DFT results

crystal	symmetry	system	measured	method	remark	result
scandium vanadium oxide (ScVO4)	Pnma	-	ScVO4 (I41/amd): optical gap = 3.49 eV (77 K, lowest band of the luminescence excitation spectrum)	HSE06 hybrid DFT	-	computed Eg (direct) 4.82 eV
InSbO3	R-3	-	-	vdW-DF3-opt2	-	volume per atom 17 Å^3/atom
BeZnSn2As4	I-4	-	-	r2SCAN meta-GGA	-	formation energy per atom -0.3 eV atom⁻¹
Sc3Ni6Si2	Im-3m	interstitial H	-	r2SCAN meta-GGA	-	interstitial hydrogen binding energy 0.85 eV; change in cell volume induced by one extra hydrogen atom -1.1 Å^3; total magnetic moment of the cell with one extra H atom relative to the pristine cell 0.00 μB
lanthanum titanium oxide (La2Ti3O9)	C2/m	-	-	r²SCAN+rVV10	with most of the surface rearranged	elongation of the crystal's equilibrium form 1.07; ECS flatness 1.09; area fraction of the dominant facet family in the Wulff shape 25 %; average surface energy of the equilibrium crystal shape 1.35 J m⁻²; ΔEf (5 nm particle) -3.468 eV atom⁻¹
LiInSeS	Pna21	-	-	r²SCAN+rVV10	-	density ρ 3.99 g/cm³; E_compound − E_competing phases 1 meV per atom; E_coh 3.59 eV atom⁻¹
intermetallic TiV2Tc2(215) surface	I4/mmm	-	-	r2SCAN meta-GGA	-	work function 4.0 eV
intermetallic ThBi2	Pnma	compare: structure	-	BEEF-vdW	-	E_f (BEEF-vdW) -0.483 eV atom⁻¹; BEEF-vdW ensemble standard deviation of the formation energy 0.143 eV atom⁻¹; uncertainty in the energy above the trial's reported lower-energy polymorph 7 meV per atom; proportion of the ensemble in which it is energetically favoured over the lower-lying structure from its trial report 44 %
Li13Zn11N12	Pmm2	-	-	r2SCAN meta-GGA	-	volume per atom 10 Å^3/atom
tantalum oxide (Ta28O33)	Amm2	-	-	r2SCAN meta-GGA	-	net magnetization 0.0 μ_B/atom
strontium yttrium silver fluoride (Sr3Y8AgF32)	Cm	-	-	r²SCAN0	-	computed energy band gap 3.9 eV
thallium cobalt rhodium oxide (TlCoRhO4)	Pmmn	share: 10	-	HSE06 with 10% exact exchange	-	Eg (HSE06, α = 10%) 0.00 eV
thulium nickel carbide (TmNiC2)	Amm2	(111) face, treated as non-magnetic	-	r2SCAN meta-GGA	-	γ_surf 1.6 J m⁻²
NbO(PO4)	P4/n	-	-	HSE06 hybrid DFT	-	computed energy band gap 5.0 eV
yttrium technetium oxide (Y2TcO5)	I4/m	-	-	r2SCAN meta-GGA	-	density ρ 5.70 g/cm³; E_compound − E_competing phases 89 meV per atom; E_coh 6.60 eV atom⁻¹
potassium manganese platinum silicide (K2MnPt9Si5)	C2	-	-	DFT (PBEsol)	-	net magnetization 0.0 μ_B/atom